DFT results

Within DFT-r2SCAN, arsenic on the germanium site (As_Ge) (10-fold site) in Ge3Ta5 [No. 140] (8.33% As doping) is found to have an a-axis lattice constant of 6.626 Å, a c of 12.04 Å, a mean distance between the dopant and its 10 nearest neighbours of 2.799 Å and a ΔV/V (per-atom volumes) of -0.076 %.

Substitutional cadmium (Cd_In) in hcp In [No. 194] (4.17% Cd doping) was studied in DFT-r2SCAN, where its a-axis lattice constant equals 3.298 Å, its c equals 5.605 Å, its mean distance between the dopant and its 12 nearest neighbours equals 3.318 Å and its ΔV/V (per-atom volumes) equals -0.747 %.

Within DFT-r2SCAN, arsenic on the silicon site (As_Si) (site 1 of 4) in ordered W0.75Mo0.25Si2 [No. 10] (12.5% As doping) is found to have an a-axis lattice constant of 4.551 Å, a unit-cell parameter b of 4.567 Å, a c of 7.912 Å, a mean distance between the dopant and its 10 nearest neighbours of 2.658 Å and a ΔV/V (per-atom volumes) of 2.117 %.

Within DFT-PBE, La2Pd5Au5 [P-3m1] is found to have an a-axis lattice constant of 5.509 Å and a c of 9.215 Å.

Within DFT-PBEsol, germanium on the arsenic site (Ge_As) (site 1 of 2) in Al4As2PSb [No. 6] (25% Ge doping) is found to have an a-axis lattice constant of 6.747 Å, a unit-cell parameter b of 3.961 Å, a c of 7.103 Å, a mean distance between the dopant and its 4 nearest neighbours of 2.448 Å and a ΔV/V (per-atom volumes) of 0.109 %.

SnSiO4 [C2] was studied in DFT-PBE, where its a-axis lattice constant equals 9.141 Å, its unit-cell parameter b equals 5.263 Å, its c equals 9.157 Å, its theoretical density equals 3.180 g/cm^3, its mean NN distance equals 1.768 Å and its cell angle beta (conventional cell) equals 91.72 deg.

Within PBE+D3(BJ), Hf3S4Se2 [Cm] is found to have an a-axis lattice constant of 13.35 Å, a unit-cell parameter b of 3.639 Å, a c of 8.614 Å, a theoretical density of 6.749 g/cm^3, a mean NN distance of 2.558 Å and a cell angle beta (conventional cell) of 104.9 deg.

Within DFT-PBE, B1 CHf is found to have an a-axis lattice constant of 4.647 Å, a theoretical density of 12.61 g/cm^3, a mean NN distance of 2.323 Å and a mean separation ⟨d⟩ between carbon and its 6 closest neighbors of 2.323 Å. In the lab, it shows a = 4.64 Å and a density of 12.76 g/cm³ (fcc).

Within DFT (LDA), rhombohedral AlLaO3 is found to have an a-axis lattice constant of 5.312 Å and a c of 12.95 Å. In experiments on it, a = 3.79 Å (rhombohedrally distorted perovskite, pseudo-cubic cell).

LaRu3Si2 [No. 191] was studied in DFT-PBEsol, where its a-axis lattice constant equals 5.597 Å, its c equals 3.621 Å, its theoretical density equals 8.424 g/cm^3, its mean NN distance equals 2.561 Å and its mean separation ⟨d⟩ between silicon and its 6 closest neighbors equals 2.426 Å. Measurements on it find a = 5.676, c = 3.558 Å (powder XRD at room temperature).

Within DFT-PBEsol, gallium on the tin site (Ga_Sn) in HfS4Sn [No. 74] (substituted fraction x = 1/4) is found to have an a-axis lattice constant of 7.113 Å, a unit-cell parameter b of 7.192 Å, a c of 10.43 Å, a mean distance between the dopant and its 6 nearest neighbours of 2.495 Å and a ΔV/V (per-atom volumes) of -2.442 %.

Within DFT (LDA), awaruite (FeNi3) is found to have an a-axis lattice constant of 3.450 Å. In the lab, it shows a = 3.552 Å (ordered Cu3Au type).

Hf2S5SeZr [No. 156] was studied in r2SCAN+D3(BJ), where its a-axis lattice constant equals 3.657 Å and its c equals 17.74 Å.

Mercury on the indium site (Hg_In) in FeIn2MnO6 [No. 187] (substituted fraction x = 1/6) was studied in DFT-PBE (remark: not the ground state), where its a-axis lattice constant equals 3.411 Å, its c equals 11.96 Å, its mean distance between the dopant and its 6 nearest neighbours equals 2.399 Å and its ΔV/V (per-atom volumes) equals -0.521 %.

Within PBE+D3(BJ), zinc on the gallium site (Zn_Ga) (site 3 of 4) in ordered GaSe0.75S0.25 [No. 156] (biaxial ε_∥ = -2.4% on (0001), doping level 1/16) is found to have an a-axis lattice constant of 3.639 Å, a c of 15.62 Å, a mean distance between the dopant and its 4 nearest neighbours of 2.411 Å and a ΔV/V (per-atom volumes) of -2.543 %.

Within DFT-PBEsol, hydrogen on the oxygen site (H_O) in cubic O3W (substituted fraction x = 1/24) is found to have an a-axis lattice constant of 3.802 Å, a mean distance between the dopant and its 2 nearest neighbours of 1.928 Å and a ΔV/V (per-atom volumes) of -0.421 %.

Tin on the bismuth site (Sn_Bi) in BiH6Na [No. 148] (substituted fraction x = 1/4) was studied in DFT-PBE, where its a-axis lattice constant equals 4.930 Å, its mean distance between the dopant and its 6 nearest neighbours equals 1.860 Å and its ΔV/V (per-atom volumes) equals -5.262 %.

Within DFT-PBEsol, N substituting for O (3-fold site) in HfO2 [Pca21] (6.25% N) is found to have an a-axis lattice constant of 5.203 Å, a unit-cell parameter b of 5.011 Å, a c of 5.044 Å, a mean distance between the dopant and its 3 nearest neighbours of 2.133 Å and a ΔV/V (per-atom volumes) of 0.682 %.

Iron on the zinc site (Fe_Zn) (site 3 of 4) in CdO3Zn2 [No. 156] (substituted fraction x = 1/12) was studied in DFT-PBE, where its a-axis lattice constant equals 3.381 Å, its c equals 16.78 Å, its mean distance between the dopant and its 4 nearest neighbours equals 1.949 Å and its ΔV/V (per-atom volumes) equals -0.031 %.

Within PBE+D3(BJ), phosphorus on the tellurium site (P_Te) in Mo2S2SeTe [No. 156] (substituted fraction x = 1/4) is found to have an a-axis lattice constant of 3.214 Å, a mean distance between the dopant and its 3 nearest neighbours of 2.445 Å and a ΔV/V (per-atom volumes) of -2.430 %.

A (100) film of O2Zr (~8 Å thick) was studied in DFT-PBEsol, where its a-axis lattice constant equals 5.054 Å, its unit-cell parameter b equals 5.073 Å, its mean NN distance equals 2.021 Å and its vertical distance between the top and bottom atoms equals 7.169 Å.

Within DFT-PBEsol, CoPd [No. 59] is found to have an a-axis lattice constant of 2.640 Å, a unit-cell parameter b of 3.546 Å, a c of 5.420 Å, a theoretical density of 10.82 g/cm^3, a mean NN distance of 2.500 Å and a minimum interatomic distance of 2.490 Å.

Chlorine on the sulfur site (Cl_S) in Pt2SSe2Te [No. 156] (substituted fraction x = 1/4) was studied in PBE+D3(BJ), where its a-axis lattice constant equals 3.808 Å, its c equals 9.749 Å, its mean distance between the dopant and its 3 nearest neighbours equals 2.652 Å and its ΔV/V (per-atom volumes) equals 1.684 %.

Within DFT-PBEsol, GdGaO3 [C2/m] is found to have an a-axis lattice constant of 12.83 Å, a unit-cell parameter b of 3.656 Å, a c of 5.795 Å, a theoretical density of 6.735 g/cm^3, a mean NN distance of 1.966 Å and a cell angle beta (conventional cell) of 94.17 deg.

CsFeS2 [No. 44] was studied in DFT-r2SCAN, where its a-axis lattice constant equals 7.198 Å, its unit-cell parameter b equals 12.06 Å and its c equals 5.462 Å.

O6PbSnSr2 [No. 12] was studied in DFT-PBE, where its a-axis lattice constant equals 10.21 Å, its unit-cell parameter b equals 5.901 Å, its c equals 5.951 Å, its theoretical density equals 6.775 g/cm^3, its mean NN distance equals 2.187 Å and its cell angle beta (conventional cell) equals 125.2 deg.

MnS [Fm-3m] was studied in DFT (LDA), where its a-axis lattice constant equals 4.771 Å, its theoretical density equals 5.322 g/cm^3, its mean NN distance equals 2.385 Å and its mean separation ⟨d⟩ between manganese and its 6 closest neighbors equals 2.385 Å. As measured, MnS (α, cubic, Fm-3m) has a density of 4 g/cm³ (298 K).

PdNiSi2 [P21] was studied in DFT-PBEsol, where its a-axis lattice constant equals 4.482 Å, its unit-cell parameter b equals 4.860 Å, its c equals 4.641 Å, its theoretical density equals 7.276 g/cm^3, its mean NN distance equals 2.402 Å and its cell angle beta (conventional cell) equals 92.35 deg.

Ti2Nb2CN3 [Pmmm] was studied in DFT-PBEsol, where its a-axis lattice constant equals 3.062 Å, its unit-cell parameter b equals 4.301 Å and its c equals 6.141 Å.

Within DFT-PBE, Si4Sn3 [No. 160] is found to have an a-axis lattice constant of 4.223 Å and a c of 72.82 Å.

Pt2SnSi [Pmn21] was studied in DFT-PBEsol, where its a-axis lattice constant equals 3.579 Å, its unit-cell parameter b equals 6.263 Å, its c equals 6.069 Å, its theoretical density equals 13.11 g/cm^3, its mean NN distance equals 2.534 Å and its minimum interatomic distance equals 2.450 Å.

AlGa2N3 [No. 156] was studied in DFT-PBEsol, where its a-axis lattice constant equals 3.154 Å and its c equals 7.725 Å.